Calculated properties

Crystal, Space group, System, Theory, Result, measured
Pb3ZrTi2O9, "Pm, #6", uniaxially strained by +0.8% along [001], PBEsol, calculated E_g (direct) 2.215 eV, -
chalcopyrite CdSiP2, -, uniaxially strained by -2.4% along [110], HSE06, calculated E_g (direct) 2.103 eV; hole effective mass (harmonic mean over directions) 0.326 m0; total energy per atom referenced to zero strain 4.370 meV atom⁻¹; axial stress under uniaxial loading (tensile positive) -2.767 GPa, "unstrained CdSiP2 (chalcopyrite, I-42d): smallest direct gap 2.71 eV (90 K, thermoreflectance), hole mass 0.7 m_e"
MgTa2O6, "Cmmm, #65", -, HSE06, calculated E_g (direct) 4.044 eV, "MgTa2O6 (P42/mnm): optical gap 4.28 eV (at an unstated temperature, from the absorption edge in transmission, on a single crystal)"
Cu3AgCd2Si2S8, C2, -, HSE06, calculated E_g (direct) 2.241 eV, -